PET-OMat-S (machine-learned potential) run on NaLi5ZnGa2 in Cm (remark: doubtful) finished: bulk modulus K = 23 GPa
PET-OMAD-S (machine-learned potential) run on WGeSi in Cmmm finished: bulk modulus K = 201 GPa
SevenNet-0 (machine-learned potential) run on Zn₅CdS₅O in P3m1 finished: bulk modulus K = 67 GPa
MACE-MPA-0 (machine-learned potential) run on TiTa2NbC4 in Cmmm finished: bulk modulus K = 337 GPa
DFT (PBEsol) run on PtPdZn2 in Pmmm finished: bulk modulus K = 190 GPa
PBE+D3 run on KRb2Bi in F-43m finished: bulk modulus K = 10 GPa
PET-OMAD-S (machine-learned potential) run on spinel ZnSc₂S₄ finished: bulk modulus K = 79 GPa
PET-OMat-S (machine-learned potential) run on Pb₅S₄Se in C2/m finished: bulk modulus K = 49 GPa
DFT (PBEsol) run on zinc-blende GaN finished: bulk modulus K = 188 GPa; vs measured: GaN (P63mc): bulk modulus = 210 GPa (isotropic average of measured elastic constants)
MACE-MPA-0 (machine-learned potential) run on LaSrSi₄ in P2/c finished: bulk modulus K = 68 GPa
DFT (PBE) run on YTaGa6 in I4mm finished: bulk modulus K = 83 GPa
SevenNet-l3i5 (machine-learned potential) run on CoFeB₂ in Amm2 finished: bulk modulus K = 278 GPa
MACE-MPA-0 (machine-learned potential) run on CuCo in P4/mmm finished: bulk modulus K = 163 GPa
DFT (PBEsol) run on In₂SeS in Pmn2₁ finished: bulk modulus K = 33 GPa
DFT (PBE) run on PtAs₂ in Pa3̄ finished: bulk modulus K = 135 GPa; vs measured: bulk modulus = 224 GPa (cubic pyrite, powder, synchrotron X-ray diffraction in diamond anvil cell)
SevenNet-0 (machine-learned potential) run on PdPtFe₂ in Pmmm finished: bulk modulus K = 132 GPa
PET-OMAD-S (machine-learned potential) run on Lu4SeS3 in Pm-3m finished: bulk modulus K = 57 GPa
CHGNet 0.3.0 (machine-learned potential) run on Si₃GeC₄ in P4̄3m finished: bulk modulus K = 172 GPa
PET-OMat-S (machine-learned potential) run on HgCdSeTe in P3m1 finished: bulk modulus K = 37 GPa
PET-OMat-S+D3(BJ) (machine-learned potential) run on In₄Sb₂AsP in P4̄2m finished: bulk modulus K = 49 GPa
PET-MAD-S 1.6 (machine-learned potential) run on PtReS₂Te₂ in Imm2 finished: bulk modulus K = 44 GPa
SevenNet-0+D3(BJ) (machine-learned potential) run on BiNaAsBr in R3m finished: bulk modulus K = 29 GPa
PET-OMat-S (machine-learned potential) run on RuNi₂CoSi₈ in P4/mmm finished: bulk modulus K = 159 GPa
DFT (PBE) run on In2Ga2P3As in Cmm2 finished: bulk modulus K = 63 GPa
MACE-MPA-0 (machine-learned potential) run on Hf4SnGeSi2O16 in P-4m2 finished: bulk modulus K = 202 GPa
SevenNet-0 (machine-learned potential) run on Zn₄Te₃Se in P4̄3m finished: bulk modulus K = 44 GPa
MACE-MPA-0 (machine-learned potential) run on AlGa₃In₂AsP₅ in Cm finished: bulk modulus K = 75 GPa
DFT (PBE) run on WO₃ in P4/nmm (remark: doubtful) finished: bulk modulus K = 141 GPa; vs measured: WO3 (P21/c): bulk modulus = 27 GPa
DFT (PBEsol) run on MnFe3 in Pm-3m (remark: doubtful) finished: bulk modulus K = 321 GPa
MACE-MPA-0 (machine-learned potential) run on Ti₂AlCuO₆ in R3 finished: bulk modulus K = 189 GPa
PBE+D3(BJ) run on CuAu-ordered Ga₂AsP finished: bulk modulus K = 77 GPa
DFT (PBEsol) run on GaCu₂BSe₄ in I4̄ finished: bulk modulus K = 84 GPa